SrAuH in P-6m2 / r2SCAN / net magnetic moment μ 0.00 μB per atom
Ta2O3(C2O4)2 in Cmmm / r2SCAN+rVV10 / enthalpy of formation -1.89 eV per atom
ErNb₄C₅ in R-3m / r2SCAN / cell volume per atom 11.9 Å³/atom
Tl₂NiMnO₆ in P2₁/m / r2SCAN+U, averaged at 300 K / direction-averaged hole mass 2.46 m₀
MgGaBr₃ in R-3 / vdW-DF3-opt2 / enthalpy of formation -1.11 eV per atom
LaCuSb2 in P4/nmm / r2SCAN / phonon-limited resistivity along the most conductive direction at 300 K 29.02 μΩ-cm / electrical resistivity anisotropy ratio (max/min) 11.67 / phonon-limited resistivity at 77 K from the Ziman formula (r2SCAN) 8.84 μΩ-cm / phonon-limited temperature coefficient of resistivity α (r2SCAN, 300 K) 0.343 % per K / Drude relaxation time at 300 K (r2SCAN) 5.2 fs / unscreened plasma frequency ω_p from the r²SCAN functional 4.76 eV
CsAl2OF5 in I-4m2 / HSE06 / cell volume per atom 13.2 Å³/atom
LiGaH₄ in I-4 / r2SCAN / net magnetic moment μ 0.00 μB per atom
K2PoF6 in P-31m / r2SCAN / highest zone-centre vibrational wavenumber excluding the longitudinal-optical (LO) shift 515 cm-1
BaCdSnAs₂ in Cmc2₁ / r2SCAN+rVV10 / ε_s 18.9
Lu₂O₂S in P-3m1 / a calculation of effective masses (r2SCAN on HSE06's structure, without spin-orbit coupling) / direction-averaged hole mass 0.99 m₀ / electron DOS mass 1.21 m₀ / lightest principal electron mass 0.61 m₀ / m*_e along the heaviest axis 0.76 m₀ / vertical energy gap from the conduction band edge to the next band up 2.64 eV / hole density-of-states effective mass 2.96 m₀
PtSc₆Br₁₀ in P-1 / r2SCAN+rVV10 with independent particles and HSE06's gap / IPA optical dielectric constant 6.99 / spread of the absorption onset energy E_onset between polarisations 0.02 eV / maximum theoretical power conversion efficiency (PCE) of a solar absorber layer 30 nm thick 18.5 % / absorption coefficient at 589 nm 21.12 per μm
TiSiO₄ in I-4 / r2SCAN / enthalpy of formation -3.09 eV per atom
wurtzite-derived β-CuGaO₂ / HSE06 / calculated energy band gap 1.55 eV [measured: band gap = 1.47 eV (powder, diffuse reflectance absorption edge)]
RbNaNb₂O₆ in R3 / HSE06 / calculated energy band gap 3.76 eV
Ca3Cd2 in P4/mbm / r2SCAN / net magnetic moment μ 0.00 μB per atom
NiSi₃P₄ in I-42m / a learned potential, Reuss's bound at 300 K, on a structure that the potential relaxed and DFT didn't / bulk modulus in the Reuss approximation at 300 K computed with a machine-learned force field 117.4 GPa
ZnHfN₂ in P3m1 / HSE06 / calculated smallest direct band-gap energy E_g,dir 3.73 eV
Y₂RhH₂ in I4/mmm / r2SCAN / calculated energy band gap 0.00 eV
PdH in F-43m / r2SCAN / phonon-limited resistivity at 300 K along the most conductive direction (r2SCAN) 6.93 μΩ-cm / maximum-to-minimum directional resistivity ratio from the r²SCAN functional 1 / phonon-limited resistivity at 77 K from the Ziman formula (r2SCAN) 1.26 μΩ-cm / relative temperature coefficient of the electron-phonon resistivity, d(ln ρ)/dT, at 300 K 0.44 % per K / Drude relaxation time at 300 K (r2SCAN) 12.8 fs / unscreened plasma frequency ω_p from the r²SCAN functional 7.41 eV
NaAlH₄ in P-6 / r2SCAN / crystallographic density D_x 1.10 g/cm^3 / decomposition energy (negative if stable) 42 meV atom⁻¹ / E_coh 2.50 eV per atom [measured: NaAlH4 (tetragonal, I41/a): density = 1.28 g/cm³]
PbMgGe₂O₆ in C2/c, temperature: 300 / Boltzmann equation in r2SCAN / average κ_L at 300 K (BTE, r2SCAN) 3.29 W/mK / lowest principal lattice thermal conductivity at 300 K from the phonon Boltzmann equation with r2SCAN force constants 2.91 W/mK / κ_ph anisotropy ratio (max/min, 300 K, r2SCAN-BTE) 1.26
BaTb2ZnO5 in Pnma / r2SCAN / optical dielectric constant 4.25 / lowest optical phonon frequency at Γ 54 cm-1 / maximum zone-center phonon frequency with LO-TO splitting 601 cm-1 / mean wavenumber of the polar vibrational modes 153 cm-1
Zr₄C₃N in Pm-3m / PBEsol / phonon-limited resistivity along the most conductive direction at 300 K 16.69 μΩ-cm / electrical resistivity anisotropy ratio (max/min) 1.00 / Ziman resistivity ρ_e-ph at T = 77 K 0.98 μΩ-cm / relative temperature coefficient of the electron-phonon resistivity, d(ln ρ)/dT, at 300 K 0.50 % per K / electron momentum relaxation time at 300 K (Drude model) 13.6 fs / PBEsol plasma energy 4.64 eV